First-principles data

In the lab, YB6 (Pm-3m) shows a bulk modulus of 165.9 GPa (cubic CaB6-type, 300 K, synchrotron X-ray diffraction in diamond anvil cell).
Q: What does r2SCAN+D4 give for yttrium hexaboride (YB6) (space group Pm-3m)?
A: The K0 is 182 GPa.

In the lab, Y2O3 (Ia-3) shows a bulk modulus of 145 GPa.
Task: estimate the r2SCAN+D3 result for cubic yttrium(III) oxide.
Answer: K0 152 GPa

In experiments on RbCl (Fm-3m), the bulk modulus is 15.6 GPa (NaCl structure, 298 K, adiabatic).
Q: What does AFQMC, under hydrostatic pressure give for rock-salt rubidium chloride (space group Fm-3m) (on the r2SCAN+rVV10 structure) (remark: in a supercell of 8 atoms, carried to the infinite crystal by the RPA)?
A: The K0 is 16 GPa.

In experiments on CoSb3 (Im-3), the bulk modulus is 90 GPa (skutterudite, 298 K, 99% dense).
Q: What does PBE0 give for CoSb3 (space group Im-3)?
A: The K0 is 95 GPa.

As measured, Ca(OH)2 (P-3m1) has a bulk modulus of 32.4 GPa (trigonal portlandite (brucite group), single crystal, Brillouin spectroscopy).
Q: What does rev-vdW-DF2, Reuss's bound, as under hydrostatic pressure give for portlandite hydrated lime?
A: The K0 is 33 GPa.

In experiments on TiNiSn (F-43m), the bulk modulus is 124.9 GPa.
Task: estimate the PBE+D3 result for half-Heusler titanium nickel stannide.
Answer: K0 136 GPa

Experimentally, CaSnO3 (Pnma) has a bulk modulus of 167.2 GPa (powder, ultrasonic interferometry).
Task: estimate the vdW-DF-cx result for perovskite calcium metastannate.
Answer: K0 154 GPa

Q: What does r2SCANh give for intermetallic GdPdBi (space group F-43m)?
A: The K0 is 86 GPa.

As measured, YbP (Fm-3m) has a bulk modulus of 104 GPa (295 K, synchrotron powder X-ray diffraction under pressure).
Task: estimate the BLYP result for NaCl-type ytterbium(III) phosphide.
Answer: K0 60 GPa

When BaTiO3 (Pm-3m) is measured, the bulk modulus is 200 GPa (cubic perovskite).
Q: What does r2SCAN+rVV10 give for cubic perovskite barium titanium oxide?
A: The K0 is 186 GPa.

Experiment gives ZnS (F-43m) a bulk modulus of 77 GPa (zincblende).
Task: estimate the DFT-HSE06 result for zinc-blende ZnS.
Answer: K0 75 GPa

Experimentally, Sc (P63/mmc) has a bulk modulus of 56.7 GPa (α, hcp, 300 K).
Q: What does DFT-r2SCAN give for α-scandium?
A: The K0 is 57 GPa.